[r2SCAN] zircon-type CeSiO4(100) slab: ionization energy = 7.34 eV
[r²SCAN+rVV10] hexagonal LiBaP (P63/mmc, No. 194): density = 3.82 g/cm³, energy above competing phases = -41 meV/atom, cohesive energy = 3.58 eV/atom
[r2SCAN] LuCuO2 (R-3m), (01-12) surface (remark: on (01−12), next to Lu and O): barrier to splitting adsorbed H2 in r2SCAN = 1.00 eV, barrier to splitting gaseous H2 in r2SCAN = 0.857 eV, transition-state energy for splitting H2 in r2SCAN = 0.86 eV
[PBEsol] hexagonal Sc2AsSe(20-21) slab (P63/mmc, No. 194): surface energy = 1.04 J/m²
[r2SCAN] rhombohedral CsBiF6 (R-3, No. 148): depth of the self-trapped hole's level = 3.76 eV, hole self-trapping energy = 1.543 eV
[r2SCAN] orthorhombic BeHf6N4 (Cmcm, No. 63): bulk modulus = 216 GPa
[the study of a defect in HSE06 (with r²SCAN's lattice and size correction)] BaSr3Ti4O12 (I4mm), Ti on Sr's site: defect's deepest level by HSE06, from the nearer band edge = 0.68 eV
[r²SCAN+rVV10] rhombohedral CdIn4As4Se (R3m, No. 160): formation energy = -0.42 eV per atom
[the RPA on the volume (on r²SCAN's orbitals)] NaTl-type LiZn (Fd-3m, No. 227): volume by the RPA = 14.53 Å³ per atom; vs experiment: volume 15.14 Å³/atom (diffraction)
[HSEsol] monoclinic CdSbO2F (P21/c, No. 14): theoretical least direct gap = 3.88 eV, theoretical band gap with spin-orbit coupling = 3.86 eV, density = 5.24 g/cm³, energy above competing phases = 23 meV/atom
[HSE06] Zr3GeO8 (I-42m): theoretical least direct gap = 5.95 eV
[HSE06] monoclinic BiScO4 (P2/c, No. 13): theoretical band gap = 2.62 eV
[r2SCAN] hexagonal SrPd2Ga3 (P6/mmm, No. 191): magnetic moment = 0.00 μB per atom
[r2SCAN] Cu16Ga15WSe24S8 (P1): density = 5.43 g/cm³, energy above competing phases = 52 meV/atom, cohesive energy = 3.64 eV/atom
[HSE06+D3] B31AsN32 (Imm2): magnetic moment = 0.00 μB per atom
[r2SCAN] orthorhombic Ca3Mn2O7 (Cmc21, No. 36): elongation of the equilibrium shape = 1.056, share of the equilibrium shape on its main form of face = 40 %, mean surface energy of the equilibrium shape = 1.16 J/m²
[r²SCAN+rVV10] layered perovskite La2Ti2O7 (P21, No. 4): volume = 12.6 Å³ per atom; vs experiment: volume 12.65 Å³/atom (diffraction)
[r²SCAN+rVV10] Hg3Cd2 (Fdd2): density = 11.46 g/cm³, energy above competing phases = 22 meV/atom, cohesive energy = 0.96 eV/atom, states at Fermi level = 0.32 per eV per atom
[r²SCAN+U, at the ground state's structure] monoclinic LiLuCl4 (P2/c, No. 13): estimated depth of Ce³⁺'s 5d level below the conduction band = 1.47 eV
[r2SCAN] tetragonal Nd2SnTe (I41/amd, No. 141): density = 6.78 g/cm³, energy above competing phases = -4 meV/atom, states at Fermi level = 0.18 per eV per atom
[mBJ] monoclinic Zn24Ga23SbO24N24 (Cm, No. 8): theoretical band gap in mBJ = 1.82 eV
[HSE06] Ca3TeO6 (P21/c): theoretical least direct gap = 5.83 eV, theoretical band gap with spin-orbit coupling = 5.53 eV
[a fit to the RPA's screening (on r²SCAN's bands)] monoclinic Ge2Se3 (P21/c, No. 14): inverse range of the screening = 1.16 Å⁻¹
[r2SCAN] tetragonal Si2BSb(101) slab (I-42d, No. 122), another cut of the same face: surface energy = 1.18 J/m²
[r2SCAN] tetragonal LiCuIn4(211) slab (I4/mcm, No. 140): work function = 3.71 eV
[r2SCAN] monoclinic La2NiP (P21/m, No. 11): magnetic moment = 0.00 μB per atom
[r2SCAN] rhombohedral UTaC2 (R-3m, No. 166), NSP calculation: volume = 12.8 Å³ per atom
[r2SCAN] tetragonal Cu2Sb (P4/nmm, No. 129): magnetic moment = 0.00 μB per atom
[r2SCAN] orthorhombic Re3Fe13 (Amm2, No. 38): shear modulus = 97 GPa, Young's modulus = 254 GPa
[r2SCAN] Hf2Sn (I4/mcm): magnetic moment = 0.00 μB per atom
[RPA, on RPBE's structures] cubic Li2RhGa(111) slab (F-43m, No. 216): adsorption energy of CO in the RPA = -1.40 eV
[r²SCAN+U] Na3MoO4 (P-1): density = 3.95 g/cm³